[DFT (PBEsol)] In3GaP2Sb2 (#8): bulk modulus = 55 GPa
[r2SCAN meta-GGA] GaVO4 (Cmcm): volume = 11 Å³/atom
[r²SCAN+D4] Sb4SSe3Te2 (#160) (remark: doubtful: it includes the strain energy of another functional's geometry): formation energy = -0.2 eV/atom
[M06-SX] CaLaSe2 (#123): density of states within about 0.2 eV of the Fermi level = 0.230 states/eV per atom, mean Fermi velocity = 10.72 10⁵ m/s
[MS0] AgPN2 (#122), P = 8 GPa: volume = 11 Å³/atom
[HSE06 hybrid DFT] LaWN3 (#26), using the YWN3 cell parameters: calculated band gap = 2.2 eV; vs experiment: unstrained LaWN3 (R3c): band gap 1.2 eV (powder)
[DFT-LDA] SnGeSi6 (P-42m): volume = 21 Å³/atom
[HSE06 hybrid DFT] PdMn8 (#139): calculated band gap = 0.0 eV